DFT results

crystal & symmetry & case & theory & remark & result & experimental value \\
\hline
CoNiSi4 & I41/amd & -1.6% uniaxial strain along [110] & MACE-MPA-0 (machine-learned potential) & - & strain energy E$_s$ 2.026 meV/atom; uniaxial normal stress (compression negative) -3.061 GPa & - \\
Cd1 Mg2 Te6 W1 & Pmmn & - & SCAN & doubtful: it includes the strain energy of another functional's geometry & relative energy vs. the Imm2 polymorph -16.03 meV/atom & - \\
Br6 Cs2 Ti1 W1 & P$\bar{3}$m1 & - & GGA-PBE & doubtful & near-Fermi-level density of states (DOS, window half-width ≈ 0.2 eV) 0.310 states/eV per atom & - \\
LaCuOSe & P4/nmm & +2% biaxial strain in the (001) plane & DFT-LDA & - & strain energy E$_s$ 6.252 meV/atom & - \\
ordered Hf$_{0.5}$Zr$_{0.5}$Si & Pmc2$_1$ & +1.6% biaxial strain parallel to (010) & GGA-PBE & - & calculated energy band gap 0.00 eV & - \\
Cu7 In1 O4 & C2/m & -1% biaxial strain parallel to (001) & r²SCAN & without LO-TO splitting & highest optical phonon frequency at Γ 661 cm⁻¹ & - \\
1T-HfS2 & P-3m1 & - & PBE+D3(BJ) & - & average volume per atom 21.6 Å³/atom & - \\
SbNbSe4 & - & sheet & PBE+rVV10L & - & near-Fermi-level density of states (DOS, window half-width ≈ 0.2 eV) 0.207 states/eV per atom & - \\
Ag1 Ca1 Zn2 & Fm$\bar{3}$m & - & GGA-PBE & - & min. optical phonon freq. at Γ (imag. as negative) 109.7 cm⁻¹ & - \\
Ni7 Pd1 Si8 & Pm & +0.5% biaxial strain parallel to (010) & MACE-MPA-0 (machine-learned potential) & - & strain energy E$_s$ 0.251 meV/atom; average in-plane stress (σ$_{xx}$ + σ$_{yy}$)/2 (tensile > 0) 0.651 GPa & - \\
Co4Mn3Al & Im-3m & - & r²SCAN & - & magnetization M 1.51 μB/atom & - \\
Au1 Hf2 & I4/mmm & - & r²SCAN & - & near-Fermi-level density of states (DOS, window half-width ≈ 0.2 eV) 0.305 states/eV per atom; average electron speed at the Fermi level 5.537 10⁵ m/s & - \\
S2 Zr1 & P$\bar{3}$m1 & - & r2SCAN+rVV10 & - & bulk elastic modulus 38 GPa & bulk modulus 32.7 GPa (powder, synchrotron XRD without pressure medium) \\
O3 Pb1 Zr1 & Pm$\bar{3}$m & cell parameters taken from PbTiO$_3$ & GGA-PBEsol & - & harmonic mean of the directional hole effective masses 0.371 m_0 & - \\
ordered CrSe$_{0.5}$Te$_{0.5}$ & Amm2 & -2.25% biaxial strain parallel to (100) & r²SCAN & - & magnetization M 0.00 μB/atom & - \\
Co2 Ni1 Pt1 Si4 & Pm & +2% biaxial strain parallel to (010) & vdW-DF-C09 & - & average volume per atom 12.7 Å³/atom & - \\
ordered Ta$_{0.25}$Nb$_{0.75}$Sb & Cm & - & MACE-MPA-0+D3(BJ) (machine-learned potential) & - & average volume per atom 20.8 Å³/atom & - \\
kesterite Ag$_2$ZnSiSe$_4$ & - & ε_[100] = +1%, uniaxial & GGA-PBE & doubtful & harmonic mean of the directional hole effective masses 0.281 m_0 & - \\
Ni1 Pd5 Te6 & P$\bar{3}$m1 & cell parameters taken from Cr$_5$NiTe$_6$ & DFT-LDA & - & near-Fermi-level density of states (DOS, window half-width ≈ 0.4 eV) 0.485 states/eV per atom & - \\
AlSb & F-43m & - & GGA-PBEsol & - & calculated energy band gap 1.13 eV & band gap 1.62 eV (cubic, 298 K) \\
Al3 As1 P1 Sb1 & Imm2 & - & GGA-PBE & - & ΔE$_f$ -0.38 eV atom⁻¹ & - \\
HP3-SiS$_2$ & - & +0.8% biaxial strain parallel to (001) & PET-OMAD-S (machine-learned potential) & - & average volume per atom 21.9 Å³/atom & unstrained SiS2 (I-42d): volume 21.34 Å³/atom (diffraction) \\
Pt1 Se4 Zr1 & P2/m & shear strain of +3.38% between the [001] and [010] directions & rev-vdW-DF2 & - & strain energy E$_s$ 2.354 meV/atom; shear stress 0.918 GPa & - \\
ordered Mg$_{0.5}$Cd$_{0.25}$Zn$_{0.25}$S & Pm & - & PET-OMat-S (machine-learned potential) & - & min. optical phonon freq. at Γ (imag. as negative) 55.88 cm⁻¹ & - \\
ZrSi3O8 & Fmm2 & -3% uniaxial strain along [001], other dimensions held & rigid-ion Morse (force field) & - & strain energy E$_s$ 8.303 meV/atom; uniaxial normal stress (compression negative) -4.098 GPa & - \\
Ca2Ir2O5 & P4/mmm & on the lattice of Sr2Ir2O5 & GGA-PBEsol & - & near-Fermi-level density of states (DOS, window half-width ≈ 0.2 eV) 0.913 states/eV per atom & - \\
TiNi4As2 & P42/mnm & - & GGA-PBE & - & near-Fermi-level density of states (DOS, window half-width ≈ 0.4 eV) 0.796 states/eV per atom & - \\
Ga1 N6 Sc4 Y1 & Cm & - & r²SCAN & - & harmonic mean of the directional hole effective masses 0.645 m_0 & - \\
Ag1 Br6 K2 W1 & Fm$\bar{3}$m & pressurized to 2 GPa & GGA-PBEsol & - & average volume per atom 28.0 Å³/atom & - \\
ordered Sn$_{0.5}$Ge$_{0.25}$Si$_{0.25}$Se$_2$ & Cmm2 & - & MACE-MPA-0 (machine-learned potential) & without LO-TO splitting & highest optical phonon frequency at Γ 257 cm⁻¹ & - \\
C1 O6 Si2 & C222 & - & GGA-PBEsol & - & ρ$_{calc}$ 2.611 g/cm^3; average distance from each atom to its closest neighbor 1.480 angstrom; a-axis lattice constant 4.891 angstrom; lattice constant b 8.127 angstrom; cell length c 5.252 angstrom; average distance from the C site to its 4 nearest neighbors 1.375 angstrom & - \\
rhombohedral double perovskite Ba$_2$BiTaO$_6$ & - & - & GGA-PBE & - & calculated energy band gap 2.55 eV & Ba2BiTaO6 (R-3): band gap 3.2 eV (film, 40 nm, optical absorption) \\